DFT results

1. FeNaO2 (space group R-3m), spins antiparallel between neighbouring (10-11) planes: rev-vdW-DF2 net moment 0.0 μB per atom
2. PdNi3 (space group Fm-3m), at a pressure of 5 GPa: PBEsol net moment 0.5 μB per atom [experiment: Ni0.75Pd0.25 (alloy, Fm-3m) at ambient pressure: saturation moment per atom 0.59 μB]
3. Sn2Au3Co3 (space group R3m): LDA net moment 0.4 μB per atom
4. Mn3Li2O6 (space group P-1): r2SCAN net moment 0.0 μB per atom
5. TiCrN2 (space group P4/mmm), +1.2% biaxial strain in the (110) plane: LDA net moment 0.6 μB per atom
6. PtFeSr2O6 (space group P4/mmm): LAK net moment 0.5 μB per atom
7. FeCrO3 (space group R32), under biaxial strain of +1.5% in the (11-20) plane: PW91 net moment 0.0 μB per atom
8. BiCrTi (space group P-62m): PBE (remark: doubtful) net moment 0.8 μB per atom
9. Ta2Ti (space group Fd-3m): AM05 net moment 0.2 μB per atom
10. PdFe (space group Pm-3m): PBEsol (remark: not the ground state) net moment 1.7 μB per atom [experiment: PdFe (disordered fcc, Fm-3m): saturation moment per atom 1.5 μB (298 K, atomically disordered)]
11. RuHfPb2O6 (space group I4/m): LDA net moment 0.2 μB per atom
12. FeSi (space group F-43m): revPBE net moment 0.5 μB per atom [experiment: FeSi (phase not stated): saturation moment per atom 0.1 μB (5 K, disordered alloy, per Fe atom, magnetisation measurements)]
13. ScFeBi2O6 (space group R3): r2SCAN net moment 0.5 μB per atom
14. Heusler Ni2MnSn (space group Fm-3m), -1.5% biaxial strain in the (111) plane: PBEsol net moment 1.0 μB per atom [experiment: unstrained Ni2MnSn (Fm-3m): saturation moment per atom 1.012 μB (saturation magnetisation)]
15. Fe3OsEu2 (space group P6_3/mmc): PBE+U net moment 1.1 μB per atom
16. CoCdO2 (space group Pmmm): PBEsol net moment 0.0 μB per atom
17. Rh11Fe4Y5B4 (space group P4/mmm): PBE net moment 0.3 μB per atom
18. MnNiCl4 (space group Cmmm), +2.25% shear strain between [001] and [010]: PBE net moment 0.5 μB per atom
19. MnLi2O2F (space group Cc), under biaxial strain of -2% in the (001) plane: r2SCAN net moment 0.7 μB per atom
20. O3-CrKS2, in the ferromagnetic phase: WC net moment 0.8 μB per atom
21. PbCrSr2O6 (space group Fm-3m): r2SCAN+rVV10 net moment 0.2 μB per atom
22. HfCo2Cu (space group P3m1): PBEsol net moment 0.8 μB per atom
23. CoCd2MgO4 (space group Cm): optB86b-vdW+U net moment 0.0 μB per atom
24. Mn3Sb (space group Pm-3m): PBE net moment 1.5 μB per atom